Calculated properties

With HSE06 hybrid DFT, we obtain for chromium on the copper site (CrCu) in stannite Cu2ZnGeSe4 (No. 121) (substituted fraction x = 1/8) (remark: doubtful) a net spin magnetic moment per cell of 4.998 μ_B and a largest on-site spin moment of 4.020 μ_B.

With DFT-LDA, we obtain for the (110) surface of NbV5W4 (No. 123) (thickness t = 8.6 Å) a workfunction of 4.95 eV.

With r2SCAN+rVV10, we obtain for a neutral germanium vacancy defect (VGe) in SrCoRuGe2 (No. 119) (relative to the pure elements, supercell of 25 atoms) an energy of formation of 3.23 eV.

With DFT-LDA, we obtain for carbon on the nitrogen site (CN) in willemite-II Si3N4 (substituted fraction x = 1/16) a net spin magnetic moment per cell of 1 μ_B and a largest on-site spin moment of 0.216 μ_B.

Calculations on Y4HfN5 (I4/m) with r2SCAN meta-GGA yield an electronic density of states near the Fermi level (within about 0.2 eV) of 0.136 states/eV per atom.

Calculations on TaNbW4 (No. 164) with r2SCAN meta-GGA yield an electronic density of states near the Fermi level (within about 0.4 eV) of 0.478 states/eV per atom.

With r2SCAN meta-GGA, we obtain for a neutral Bi-on-Nb antisite in Bi3NbO7 (C2221) (44-atom cell) a calculated largest Eg near the Fermi energy of 1.486 eV and a calculated gap between the highest occupied and lowest unoccupied levels of 1.486 eV.

Calculations on the (001) surface of MgSe2 (No. 12) (thickness t = 9.7 Å) with r2SCAN meta-GGA yield an electron affinity of 4.24 eV.

With SevenNet-0 (machine-learned potential), we obtain for a neutral magnesium vacancy defect (VMg) (next to 12 Co and 4 Mg) in Mg3HfCo8 (No. 156) (relative to the pure elements, supercell of 36 atoms) an energy of formation of 1.90 eV.

Calculations on an isolated sheet of HfTe5 (No. 8) (3-layer slab) with DFT-LDA yield a calculated bandgap energy of 0.00 eV. Experiment gives bulk HfTe5 (Cmcm) a band gap of 0.01 eV (single crystal, 4.2 K, magneto-infrared Landau level spectroscopy).

Calculations on the (110) surface of VMnAl2 (F-43m) (4.1 Å film) with DFT-LDA (remark: doubtful) yield a largest on-site spin moment of 3.307 μ_B.

Calculations on tantalum on the niobium site (TaNb) (site 2 of 2) in BiNbO4 (No. 2) (substituted fraction x = 1/4) with DFT-LDA (remark: doubtful: it includes the strain energy of another functional's geometry) yield a substitution energy of -0.48 eV.